Simulation summary

compound	symmetry	case	lab value	functional	remark	result
tetragonal La4Se3Sn	I4/mmm, no. 139	-	-	r2SCAN	-	volume 30.5 Å³ per atom
tetragonal CuNiRhTa	I-4m2, no. 119	(1 0 0) facet, 7.6 Å film	-	r2SCAN	-	work function 4.62 eV
rock-salt BiLu	Fm-3m, no. 225	-	a = 6.16 Å	r2SCAN	-	lattice constant a 6.207 Å
sigma-Ni2O7P2	-	(0 1 0) facet, 4.9 Å film	-	BEEF-vdW	not the ground state; doubtful: it includes the strain energy of another functional's geometry	surface energy 0.52 J/m²
rhombohedral Cs4HgP2	R-3m, no. 166	neutral antisite Hg on the P sublattice (Hg_P), 28-atom cell	-	PBEsol	-	net spin moment of the cell 1 μB; largest spin moment on one atom 0.072 μB
tetragonal BaIr8P4	I4/m, no. 87	-	-	PBEsol	without LO-TO splitting	highest zone-center phonon 520 cm⁻¹
tetragonal Co2NiPd2	I4mm, no. 107	-	-	PBEsol	without LO-TO splitting	highest zone-center phonon 268 cm⁻¹
SrZn2Sn2	P21/m	-	-	rev-vdW-DF2	doubtful: it includes the strain energy of another functional's geometry	formation energy -0.32 eV per atom
orthorhombic AsGa6P4Sb	C222, no. 21	neutral antisite P on the Ga sublattice (P_Ga) (next to 4 P), 48-atom cell, from the pure elements	-	OFR2	doubtful: it includes the strain energy of another functional's geometry	formation energy 2.69 eV
rhombohedral Bi3S4	R-3m, no. 166	-	-	v2-sregTM	-	density of states within about 0.4 eV of the Fermi level 0.327 states/eV per atom
InNTi2 MAX phase	-	substitutional Sn impurity at the In site (Sn_In), 1 in 8	-	HSE12s	-	density of states within about 0.4 eV of the Fermi level 0.380 states/eV per atom
FeCo4Ni8	C2/m	(100) surface, 11.7 Å film	-	HSE06	-	density of states within about 0.2 eV of the Fermi level 0.231 states/eV per atom; spin polarisation near the Fermi level -23.61 %; largest spin moment on one atom 3.343 μB